{"formula": "TaNbC", "sg": "#156", "case": "under uniaxial strain of +2% in the [1-100] direction", "xc": "GGA-PBEsol", "strain averaged over the two transverse directions [%]": -0.524}
{"formula": "LaAg3", "sg": "R-3m", "case": "at 12 GPa", "xc": "GGA-PBEsol", "cell volume per atom [A^3/atom]": 19.0}
{"formula": "Sc3BTl", "sg": "#221", "xc": "PET-OMAD-S (machine-learned potential)", "cell volume per atom [A^3/atom]": 19.8, "experiment": "volume 18.47 Å³/atom (diffraction)"}
{"formula": "NbC", "sg": "P-6m2", "xc": "GGA-PBEsol", "cell volume per atom [A^3/atom]": 11.3, "experiment": "NbC (Fm-3m): volume 11.16 Å³/atom (diffraction)"}